Simulation summary

Te_Bi in orthorhombic Ca4NBiSe (Cmcm) (1 in 4) was studied in r2SCAN, where its cell parameter a equals 6.717 Å, its unit-cell edge length b equals 15.56 Å, its lattice constant c equals 6.738 Å, its average distance from the dopant site to its 9 nearest neighbors equals 3.337 Å and its ΔV_atom/V_atom equals -0.236 %.
Ag_W in orthorhombic Pt2W (Immm) (1 in 9) was studied in r2SCAN, where its cell parameter a equals 2.774 Å, its unit-cell edge length b equals 3.956 Å, its lattice constant c equals 8.344 Å, its average distance from the dopant site to its 12 nearest neighbors equals 2.821 Å and its ΔV_atom/V_atom equals 0.609 %.
Within LDA, the (001) surface plane of tetragonal NiPd2RuGe2 (P4_2/nmc) (6.4 Å film) (remark: doubtful: it includes the strain energy of another functional's geometry) is found to have a surface energy γ of 1.51 J m-2.
Within rVV10, a nanosheet of hexagonal ZrSeTe (P6_3mc) (5 layers) is found to have a cleavage energy of 0.39 J m-2.
N substituting for O in Cs2UO2Cl4 (C2/m) (25% N) was studied in PBEsol, where its net spin magnetisation per cell equals 1 Bohr magnetons.
The (100) surface plane of orthorhombic Rb4FrH5 (Immm) (4.2 Å film) was studied in r2SCAN, where its surface energy γ equals 0.22 J m-2.
The (110) surface plane of tetragonal ZnScMg2 (P4mm) (13.3 Å film) was studied in HSE06, where its calculated electronic band gap equals 0.00 eV.
double perovskite AuAgCs2Cl6 (I4/mmm) was studied in HSE06, where its calculated electronic band gap equals 1.82 eV.
Within HSEsol, monoclinic ZnIrMg (C2/m) is found to have a N(E) within ~0.4 eV of EF of 0.402 states/eV per atom.
Within HSE12+SOC, monoclinic AgPtSc (P2_1/m) is found to have a calculated electronic band gap of 0.00 eV.
monoclinic Ni2CuCo3W2 (C2) was studied in LAK (remark: doubtful: it includes the strain energy of another functional's geometry), where its ΔEf equals 0.36 eV per atom.
I_S in a sheet of GaSF (1 in 12) was studied in HISS (remark: doubtful), where its net spin magnetisation per cell equals 1 Bohr magnetons.
Within HSE06, Ag_Ti in anatase TiO2 (I4_1/amd) (1 in 10) (remark: doubtful) is found to have a calculated widest band gap in the vicinity of the Fermi level of 1.645 eV. In experiments on undoped TiO2 (anatase, I41/amd), the band gap is 3.2 eV.
hexagonal Ni3Co3Fe (P6_3/m) was studied in EAM (force field), where its arithmetic mean of the Voigt and Reuss shear moduli equals 63.77 GPa, its Hill Young's modulus EH equals 169.6 GPa, its elastic constant C11 equals 266.0 GPa, its elastic constant C12 equals 150.3 GPa, its elastic constant C13 equals 91.38 GPa and its elastic constant C33 equals 294.7 GPa.
Within PBEsol, F_O in tetragonal ZnCu6O8 (I4/mmm) (1 in 16) is found to have a substitutional energy of -0.68 eV.
Within PBEsol, a neutral Ge vacancy (next to 3 Ir) in Mg4IrPdGe2 (P-6m2) (32-atom cell) is found to have a N(E) within ~0.4 eV of EF of 0.318 states/eV per atom.
hexagonal MoHf5N6 (P-62m) was studied in PBEsol, where its volume equals 11.1 Å3/atom.
Within SevenNet-l3i5 (machine-learned potential), a neutral In vacancy in K2NaInSb2 (Cmce) (24-atom cell, from the pure elements) is found to have a ΔEf of 1.38 eV.
Within HSE03, Cd_Ga (site 1 of 3) in tetragonal Ga4AuPd3Sr2 (P-4m2) (1 in 16) is found to have a N(E) within ~0.4 eV of EF of 0.431 states/eV per atom.
D022 Pt3V (I4/mmm) was studied in r2SCAN, where its N(E) within ~0.4 eV of EF equals 0.827 states/eV per atom, its spin polarisation in the vicinity of the Fermi level equals 36.75 % and its maximum local spin moment equals 1.167 Bohr magnetons. Measurements on Pt3V (phase not stated) find an ordered moment of 1 μB (for V, 1.7 K, atomically ordered).
Within r2SCAN, the (010) surface plane of orthorhombic Sn3Ge5C2 (Imm2) (7.7 Å film) is found to have a surface energy γ of 0.78 J m-2.
The (100) surface of AgPbSeF (P4/nmm) (6.1 Å film) was studied in HSE06, where its CBM depth below vacuum equals 3.54 eV.
Within HSE06, Al_Hg (site 1 of 3) in triclinic Zn4Hg3Te7 (P1) (1 in 6) (remark: doubtful: the k-mesh, or the interpolation on it, may be too coarse) is found to have a calculated widest band gap in the vicinity of the Fermi level of 1.031 eV.
The (100) surface plane of orthorhombic PtRb2Te2 (Immm) (8.0 Å film) was studied in HISS+SOC, where its work function Φ equals 3.38 eV.
Within LDA, monoclinic GaIn3Se2S2 (Cm) (remark: doubtful: it relaxed to a cell whose proportions differ from the given one's by over 8%) is found to have a harmonic mean of the directional hole effective masses of 0.267 m0.
Ge substituting for Si in Li4Pt3Si (R32) (1 in 4) was studied in rMGGAC, where its N(E) within ~0.4 eV of EF equals 0.255 states/eV per atom.
monoclinic Zr2HfSTe5 (Cm) was studied in r²SCAN+rVV10, where its N(E) within ~0.2 eV of EF equals 0.177 states/eV per atom.
In substituting for Al (next to 4 Al, 2 Nb and 6 Ti) in Ti2NbAl3 (Cmmm) (1 in 18) was studied in r2SCAN, where its substitutional energy equals 0.57 eV.
Within BEEF-vdW, rhombohedral BiY3C6N12 (R3) is found to have a calculated electronic band gap of 3.44 eV.
A15 Cr3Si was studied in r²SCAN-L, where its N(E) within ~0.4 eV of EF equals 0.692 states/eV per atom.
A (010) slab of Al3CuRu2 (about 12 Å thick ({110} on the underlying cubic axes), with W for the outermost Ru) was studied in rMS-RPBEl, where its work function Φ equals 4.52 eV.
orthorhombic AlIn5As3Sb3 (Amm2) was studied in LDA, where its N(E) within ~0.4 eV of EF equals 0.358 states/eV per atom.